Computed values

Formula	Symmetry	System	Theory	Remark	Total magnetic moment per atom [Bohr magnetons per atom]	measured
RbFeGaF6	P312	+2.4% shear strain between [0001] and [1-100]	r²SCAN	-	0.44	-
TaRhCoPt	Pmmm	-	GGA-PBEsol	-	0.17	-
RbSmO2	R-3m	under uniaxial strain of +1.5% in the [0001] direction, other dimensions fixed	r²SCAN	-	1.25	-
C8H20AsLiO4	C2/c	9 GPa	r²SCAN+D3(BJ)	-	0.06	-
Pt3Ni3Cd2	Pmmm	-	GGA-PBEsol	-	0.23	-
Li2MnCl4	I-42m	+2.4% biaxial strain in the (001) plane	DD-r²SCANH	-	0.71	-
UAuSb2	P4/nmm	+3% biaxial strain parallel to (001), zero out-of-plane strain	HSEsol	-	0.00	unstrained UAuSb2 (P4/nmm): saturation moment per atom 0.2 μB (1.9 K, spontaneous magnetization)
CoAg4Cu3	P3m1	biaxial ε∥ = +1.5%, (10-10) plane	GGA-PBEsol	-	0.21	-
FeF2	I4/mmm	-	GGA-PBEsol	-	0.00	FeF2 (amorphous): saturation moment per atom 1.3 μB (film, approximate; saturated at high field, below 21 K, magnetization)
CsNiF3	Pm-3m	-	PBEsol+SOC	not the ground state	0.40	CsNiF3 (phase not stated): saturation moment per atom 0.12 μB (4.2 K, not the form ordering near 2.7 K)
HfTiVS6	P3m1	using the HfTiVSe6 cell parameters	HSE12s	-	0.11	-
Ta2VSnSe8	P3m1	under uniaxial strain of -3% in the [11-20] direction	optB88-vdW	-	0.09	-
RhCo3N	Pm-3m	-	SCAN+rVV10	-	1.30	-
Sr2RuAlO6	Fm-3m	-	r²SCAN	not the ground state	0.30	-
Mn2PtCu8	C2/m	-	GGA-PBEsol	not the ground state	0.69	-
Li2MnSnSe4	I-4	biaxial ε∥ = +3%, (110) plane	GGA-PBEsol	-	0.00	-